compound  space group  system  functional  V/N [Å³/atom]  expt.
LuAu2  I4/mmm  -  DFT-PBEsol  19  -
Li3Cu  Pm-3m  -  DFT-PBE  15  -
antiperovskite La3InN  Pm-3m, cubic  -  DFT-r2SCAN  27  volume = 26.96 Å³/atom (diffraction)
MoPt2  Immm, orthorhombic  -  DFT (LDA)  15  volume = 14.77 Å³/atom (diffraction)
AgHgS  Cmcm, orthorhombic  -  PET-OMAD-S (machine-learned potential)  23  -
RuNiSi4  P4/mmm  -  DFT-PBEsol  14  -
MoP  P-6m2  at 8 GPa  DFT-PBE  14  MoP (P-6m2) at ambient pressure: volume = 14.35 Å³/atom (diffraction)
B2 RuAl  Pm-3m  -  WC  13  volume = 13.39 Å³/atom (diffraction)